Computed values

## TaNb2VN4 (Pmm2), at 6 GPa
DFT-r2SCAN results
mean atomic volume: 10.1 Å³/atom

## ZnPo (P63mc)
DFT (LDA) results
Debye temperature ΘD from the average sound velocity: 151.7 K

## ZnGeF6 (P-31c)
DFT (LDA) results
hole effective mass mh* harmonically averaged over directions: 3.699 m0

## C16H4F10N4 (P-1), at 1 GPa
rVV10 results
mean atomic volume: 10.0 Å³/atom
experimental value: C16H4F10N4 (P-1) at ambient pressure: volume 10.82 Å³/atom (100 K, diffraction)